## LiMoN2 [R3m]
r²SCAN results
theoretical density: 5.65 g/cm^3
energy above the lowest-energy combination of other phases: 41 meV/atom
crystal binding energy relative to isolated atoms: 4.82 eV atom⁻¹
density of states at the Fermi energy: 0.60 per eV per atom

## Mg3PoSe2 [Cc]
HSE results
calculated E_g^dir: 2.51 eV

## Cl4CoCs [No. 14]
r²SCAN+U+rVV10 results
ΔH_f: -1.24 eV atom⁻¹

## CoH3Y [No. 63]
r²SCAN results
ΔH_f: -0.55 eV atom⁻¹

## B6Ni12Rh8V3 [No. 225]
PBEsol, quasi-harmonic to first order results
PBEsol coefficient of linear thermal expansion (CLTE) at 300 K, averaged over the three axes: 7.8 10⁻⁶/K
average linear thermal expansion coefficient from 300 to 1000 K calculated with PBEsol: 8.7 10⁻⁶/K
mode-averaged Grüneisen parameter at 300 K calculated with the PBEsol functional: 1.78
(∂P/∂T)_V at 300 K from PBEsol: 6.11 MPa/K

## HfNbGaC [P3m1]
PBEsol, from the elastic constants results
polycrystalline longitudinal sound velocity: 5.34 km s⁻¹
polycrystalline shear wave velocity v_s: 2.92 km s⁻¹
Debye temperature θ_D calculated from elastic constants: 388 K

## Sr2MnMoO6 [P21/c]
r²SCAN+U+rVV10 results
volume: 12.7 Å³ per atom
measured: volume = 12.81 Å³/atom (diffraction)

## Hf2KLuO6 [No. 26]
GGA-PBE results
volume: 13.2 Å³ per atom

## CoH3O6Te [No. 173], compare: mixture
RPBE results
RPBE equilibrium volume: 10.25 Å³ per atom
RPBE formation energy: -0.780 eV atom⁻¹

## Sr3Cr2Re2O12 [P-4m2]
r²SCAN results
theoretical density: 6.73 g/cm^3
energy above the lowest-energy combination of other phases: 20 meV/atom
crystal binding energy relative to isolated atoms: 5.72 eV atom⁻¹
density of states at the Fermi energy: 0.22 per eV per atom

## Li2O5SiTi [No. 129]
r²SCAN+D4 results
volume: 10.0 Å³ per atom

## Ba5Cd2Li4S9 [No. 166]
r²SCAN+rVV10 results
volume: 25.9 Å³ per atom

## RbRhTe3 [P63/mmc]
r²SCAN+rVV10 results
maximum atomic magnetic moment μ_max: 0.16 μB
magnetization: 0.04 T
unsigned degree of spin polarisation at E_F: 41 %
E(lowest non-FM order) − E(FM): 15 meV per magnetic atom

## Mg3Pt5O12 [Cmmm]
r²SCAN results
volume: 11.1 Å³ per atom

## B6Co15Ni8 [No. 225]
r²SCAN results
magnetic moment: 0.90 μB/atom

## CdNa2O4Pb [No. 12]
r²SCAN results
calculated E_g: 1.10 eV